| crystal | symmetry | system | functional | remark | result | lab value |
|---|---|---|---|---|---|---|
| tetragonal Ga3AuPd4Sr2 | P-4m2 | zinc on the gallium site (5-fold site), x_Zn = 16.7% | WC | - | electronic density of states near the Fermi level (within about 0.4 eV) 0.445 states/eV per atom | - |
| orthorhombic InSr3O | Pmma | neutral oxygen-site vacancy, cell size N_atoms = 30 | DFT-PBEsol | - | electronic density of states near the Fermi level (within about 0.4 eV) 0.649 states/eV per atom | - |
| tetragonal Co3Si | I4/mcm | (101)-oriented surface, 4.0 Å thick | DFT (r2SCAN) | doubtful | work function φ 4.91 eV | - |
| monoclinic RuSeTe | P2_1/c | (100)-oriented surface, 12.3 Å thick | DFT (r2SCAN) | - | CBM depth below vacuum 4.06 eV | - |
| trigonal SnTaS2Se2 | P-3m1 | antimony on the sulfur site, 1 out of 8 | r2SCAN+D3(BJ) | - | electronic density of states near the Fermi level (within about 0.4 eV) 0.357 states/eV per atom | - |
| Co2NiAgAl4 | Cmmm | - | BEEF-vdW | doubtful: it includes the strain energy of another functional's geometry | heat of formation -0.42 eV/atom | - |
| rhombohedral Al2Cu4Ni | R3m | (11-20)-oriented surface, 5.3 Å thick | DFT (r2SCAN) | - | work function φ 4.20 eV | - |
| monoclinic AlRu2Sc8 | Cm | zirconium on the scandium site (5-fold site), 1 out of 24 | DFT-PBEsol | - | energy of substitution 0.43 eV | - |
| tetragonal FeScGe | P4/nmm | - | PBEsol+DMFT | - | maximum PM-phase persistent d-shell moment 1.786 μ_B; largest instantaneous d-shell magnetic moment 2.344 μ_B | - |
| CuAg3 | - | (110)-cut slab, t_film ≈ 8 Å, surface ∥ parent {100}_cubic, outermost Ag → Cd | DFT-PBEsol | - | ⟨d_NN⟩ 2.678 Å; thickness between the outermost atoms 6.395 Å; separation between a replacement atom and the closest atom in the rest of the thin film 2.646 Å | - |
| tetragonal BiTi2 | I4/mmm | (100)-oriented surface, 6.1 Å thick | PET-MAD-S 1.6 (machine-learned potential) | - | E_surf 1.37 J m-2 | - |
| Ag2CdP2S6 | C2/c | - | rVV10 | - | computed direct gap E_g,dir 1.550 eV | band gap 2.49 eV (298 K, diffuse reflectance) |
| cubic ordered Fe3Si0.25Ge0.75 | Pm-3m | - | MS2 | - | heat of formation -0.17 eV/atom | - |
| trigonal Ga6RhSr2 | P-3m1 | - | PET-MAD-S 1.6 (machine-learned potential) | - | cell volume per atom 20.4 Å^3/atom | - |
| hexagonal ordered MoSSe0.5Te0.5 | P-6m2 | neutral selenium-site vacancy, 36 atoms per supercell, pure elements as reference | r2SCAN+D3(BJ) | - | formation enthalpy 3.19 eV | - |
| hexagonal AlIrTa | P-62m | neutral tantalum-on-aluminum antisite, 27 atoms per supercell, pure elements as reference | PET-MAD-S 1.6 (machine-learned potential) | - | formation enthalpy 1.33 eV | - |
| trigonal W3NbS7Se | P3m1 | iodine on the selenium site, 1 out of 4 | rev-vdW-DF2 | - | a-axis lattice constant 3.225 Å; lattice parameter c 24.99 Å; average of the 3 shortest interatomic distances from the doping site 2.809 Å; relative variation of the volume per atom 1.007 % | - |
| trigonal Co7Rh6Ir | P3m1 | ruthenium on the cobalt site (site 4 of 7), x_Ru = 14.3% | PBEsol+SOC | - | electronic density of states near the Fermi level (within about 0.4 eV) 1.302 states/eV per atom; total spin moment per cell 11.35 μ_B; highest spin magnetic moment among all atomic sites 1.826 μ_B; maximum absolute site-resolved orbital moment m_orb 0.092 μ_B | - |
| BaSr2Pd | Cmcm | - | DFT-PBEsol | without LO-TO splitting | highest-frequency Γ mode without LO–TO splitting 123 1/cm | - |
| monoclinic Cu5Au2Pd4 | C2/m | (100)-oriented surface, 12.8 Å thick | DFT (r2SCAN) | - | ⟨d_NN⟩ 2.588 Å; slab thickness between the outermost nuclei 11.81 Å; minimum nearest-neighbour distance 2.444 Å | - |
| stishovite (SiO2) | P4_2/mnm | - | PBE0 | - | computed largest gap near E_F 8.533 eV; computed energy separation between the highest filled and lowest empty states 8.533 eV | optical gap 8.75 eV (single crystal, 290 K, optical absorption threshold) |
| ZrCu7Al5 | Cm | Cd substituting for Al (next to 5 Al, 8 Cu and 1 Zr), 1 in 10 | MACE-MPA-0 (machine-learned potential) | - | energy of substitution 0.94 eV | - |
| rhombohedral CuIrBa2 | R3m | gold on the copper site, 1 out of 7 | rev-vdW-DF2 | doubtful: it includes the strain energy of another functional's geometry | energy of substitution -0.50 eV | - |
| trigonal ordered Mg0.125Hg0.5Zn0.375S | P3m1 | neutral mercury-site vacancy (site 4 of 4), cell size N_atoms = 48 | SCAN+rVV10 | doubtful: the moment doesn't fit the electron count, so bands are partly filled on this k-mesh | total spin moment per cell 0.517 μ_B; highest spin magnetic moment among all atomic sites 0.145 μ_B | - |